With SevenNet-0 (machine-learned potential), we obtain for HfSiO4 [Cmmm] an average volume per atom of 10 Å3/atom. In the lab, HfSiO4 (I41/amd) shows a volume of 10.73 Å³/atom (diffraction).